Computed values

Task: estimate the HSE06, on the structure from r2SCAN+rVV10, of the electrons alone, at long wavelengths result for tetragonal CsHg2Cl5 in I4/mcm, No. 140.
Answer: birefringence in HSE06 0.181 and refractive index in HSE06 1.704

Task: estimate the HSE06, on the structure from r2SCAN, of the electrons alone, at long wavelengths result for Ba(ClO2)2 in C2.
Answer: birefringence in HSE06 0.271 and refractive index in HSE06 1.642

Task: estimate the HSE06, on the structure from r2SCAN, of the electrons alone, at long wavelengths result for monoclinic Mg(SCN)2 in Pm, No. 6.
Answer: birefringence in HSE06 0.542 and refractive index in HSE06 1.815

Q: What does HSE06, on the structure from r2SCAN, of the electrons alone, at long wavelengths give for tetragonal CaLaAlO4 in I4mm, No. 107?
A: The birefringence in HSE06 is 0.018 and the refractive index in HSE06 is 1.942.

Task: estimate the HSE06, on the structure from r2SCAN, of the electrons alone, at long wavelengths result for hexagonal NaCd(SCN)3 in P6_3/m, No. 176.
Answer: birefringence in HSE06 0.017 and refractive index in HSE06 1.518

Q: What does HSE06, on the structure from r2SCAN, of the electrons alone, at long wavelengths give for monoclinic Ca(ClO2)2 in C2/m, No. 12?
A: The birefringence in HSE06 is 0.304 and the refractive index in HSE06 is 1.693.

Task: estimate the HSE06, on the structure from r2SCAN, of the electrons alone, at long wavelengths result for monoclinic Ra(ClO2)2 in C2/m, No. 12.
Answer: birefringence in HSE06 0.254 and refractive index in HSE06 1.659

Task: estimate the HSE06, on the structure from r2SCAN, of the electrons alone, at long wavelengths result for Cs2Zn(N3)4 in Pca21.
Answer: birefringence in HSE06 0.198 and refractive index in HSE06 1.612

Q: What does HSE06, on the structure from r2SCAN, of the electrons alone, at long wavelengths give for tetragonal LiTlC4O4 in I-4, No. 82?
A: The birefringence in HSE06 is 0.171 and the refractive index in HSE06 is 1.806.

Q: What does HSE06, on the structure from r2SCAN, of the electrons alone, at long wavelengths give for rhombohedral BiInO3 in R3c, No. 161?
A: The birefringence in HSE06 is 0.068 and the refractive index in HSE06 is 2.240.

Q: What does HSE06, on the structure from r2SCAN, of the electrons alone, at long wavelengths give for cubic Hg2Nb2O6Se in Fd-3m, No. 227?
A: The birefringence in HSE06 is 0.000 and the refractive index in HSE06 is 2.514.

Q: What does HSE06, on the structure from r2SCAN, of the electrons alone, at long wavelengths give for monoclinic LaBeO(BO3) in P2_1/c, No. 14?
A: The birefringence in HSE06 is 0.059 and the refractive index in HSE06 is 1.733.

Task: estimate the HSE06, on the structure from r2SCAN, of the electrons alone, at long wavelengths result for zircon-type NbBO4.
Answer: birefringence in HSE06 0.005 and refractive index in HSE06 2.246

Q: What does HSE06, on the structure from r2SCAN, of the electrons alone, at long wavelengths give for monoclinic NaAgF4 in C2/m, No. 12?
A: The birefringence in HSE06 is 0.289 and the refractive index in HSE06 is 1.579.

Q: What does HSE06, on the structure from r2SCAN, of the electrons alone, at long wavelengths give for tetragonal BeSiSb2 in P-4m2, No. 115?
A: The birefringence in HSE06 is 0.044 and the refractive index in HSE06 is 3.446.

Task: estimate the HSE06, on the structure from r2SCAN+rVV10, of the electrons alone, at long wavelengths result for BeAs2 in I4122.
Answer: birefringence in HSE06 0.236 and refractive index in HSE06 3.832

Task: estimate the HSE06, on the structure from r2SCAN, of the electrons alone, at long wavelengths result for orthorhombic Ni(CN)2 in Fmm2, No. 42.
Answer: birefringence in HSE06 0.476 and refractive index in HSE06 1.723

Experiment gives PbSeO3 (P21/m) a refractive index of 2.12 (mineral optics).
Q: What does HSE06, on the structure from r2SCAN, of the electrons alone, at long wavelengths give for molybdomenite (PbSeO3)?
A: The birefringence in HSE06 is 0.120 and the refractive index in HSE06 is 2.030.

Q: What does HSE06, on the structure from r2SCAN, of the electrons alone, at long wavelengths give for L-SbOF?
A: The birefringence in HSE06 is 0.307 and the refractive index in HSE06 is 1.885.

Task: estimate the HSE06, on the structure from r2SCAN+rVV10, of the electrons alone, at long wavelengths result for half-Heusler LiZnSb.
Answer: birefringence in HSE06 0.000 and refractive index in HSE06 3.695

Q: What does HSE06, on the structure from r2SCAN, of the electrons alone, at long wavelengths give for orthorhombic CuC6N4H8 in Fdd2, No. 43?
A: The birefringence in HSE06 is 0.108 and the refractive index in HSE06 is 1.626.

Task: estimate the HSE06, on the structure from r2SCAN, of the electrons alone, at long wavelengths result for rhombohedral K2Ti(BO3)2 in R-3m, No. 166.
Answer: birefringence in HSE06 0.232 and refractive index in HSE06 1.817

Q: What does HSE06, on the structure from r2SCAN+rVV10, of the electrons alone, at long wavelengths give for trigonal SrCa2Cl6 in P-31m, No. 162?
A: The birefringence in HSE06 is 0.019 and the refractive index in HSE06 is 1.609.

Q: What does HSE06, on the structure from r2SCAN, of the electrons alone, at long wavelengths give for CdSnTeO6 in P312?
A: The birefringence in HSE06 is 0.146 and the refractive index in HSE06 is 1.910.